Calculated properties

WC run on SSeSn, atomically thin sheet, using the TiSSe cell parameters (remark: doubtful: the gap is so narrow that the bands may be crossed or inverted) finished: computed band gap Eg = 0.11 eV
DFT-PBEsol run on HgSeTeZn in R3m finished: computed band gap Eg = 0.00 eV
DFT (LDA) run on arsenopyrite AsFeS, (100) in-plane biaxial strain of -2% finished: computed band gap Eg = 0.78 eV [experimental value: unstrained AsFeS (P21/c): band gap 0.78 eV]
PW91 run on Fe4Co3 in R-3m finished: computed band gap Eg = 0.00 eV
DFT-r2SCAN run on C₂Cr₅ScSn₂ in I4/mmm finished: computed band gap Eg = 0.00 eV
r2SCAN+rVV10 run on S₃SeSnTi in P3m1, (0001) in-plane biaxial strain of +2.4% finished: computed band gap Eg = 0.45 eV
DFT-PBE run on NbW2Mo in Pmmm, -1% biaxial strain in the (001) plane finished: computed band gap Eg = 0.00 eV
DFT-PBEsol run on Ga₂Li₂SSe₃ in Cm, (001) in-plane biaxial strain of +1% finished: computed band gap Eg = 0.00 eV
DFT-HSE06 run on CdClI₂Rb in P4/mmm, at p = 4 GPa finished: computed band gap Eg = 1.29 eV
LDA (VWN) run on TiNb2TaC4 in P2/m, +3.6% uniaxial strain along [010] finished: computed band gap Eg = 0.00 eV
DFT-PBE run on La2MnAlO6 in P4/mmm, at 5 GPa finished: computed band gap Eg = 0.00 eV
DFT-r2SCAN run on ordered In₀.₇₅Ga₀.₂₅N in R3m (remark: doubtful: the gap is so narrow that the bands may be crossed or inverted) finished: computed band gap Eg = 0.14 eV
DFT-r2SCAN run on O₈P₂Sr₃ in R-3m, using the Ba₃P₂O₈ cell parameters finished: computed band gap Eg = 5.53 eV
DFT-PBE run on ordered Hf₀.₇₅Zr₀.₂₅S₂ in P-42m finished: computed band gap Eg = 0.79 eV
PBE+D3 run on ordered In₀.₇₅Ga₀.₂₅P in P-43m finished: computed band gap Eg = 0.66 eV [experimental value: In0.75Ga0.25P (P63mc): band gap 1.6 eV (nanostructure, 10 K, photoluminescence assigned to band-to-band emission)]
DFT-HSE06 run on Al₂BaO₆Ti in P4/mmm, at p = 1.5 GPa finished: computed band gap Eg = 1.34 eV
WC run on CoPtGeSi in Pm, on the lattice of CoNiGeSi finished: computed band gap Eg = 0.00 eV
GW (G0W0 from PBE) run on alpha-SnSe in Pnma (remark: doubtful: the k-points may have missed a band edge, or a crossing of bands) finished: computed band gap Eg = 0.92 eV [experimental value: band gap 0.9 eV (Pnma, indirect)]
DFT (LDA) run on Ag₂CuTi in P4/mmm, at p = 16 GPa finished: computed band gap Eg = 0.00 eV
HSE06@PBE run on ordered Mg₀.₅Zn₀.₅F₂ in Cmmm finished: computed band gap Eg = 7.31 eV
PW91 run on MgO in Fm-3m finished: computed band gap Eg = 4.28 eV [experimental value: band gap 7.8 eV (rock-salt, approximate)]
GW (G0W0 from PBE) run on ordered Sn₀.₅Si₀.₅O₂ in Cmmm finished: computed band gap Eg = 3.78 eV
HSE06@PBE run on Ga2Al2P3As in Cm finished: computed band gap Eg = 1.98 eV
HSE06@PBE run on MgZnHf2O6 in R3 finished: computed band gap Eg = 6.36 eV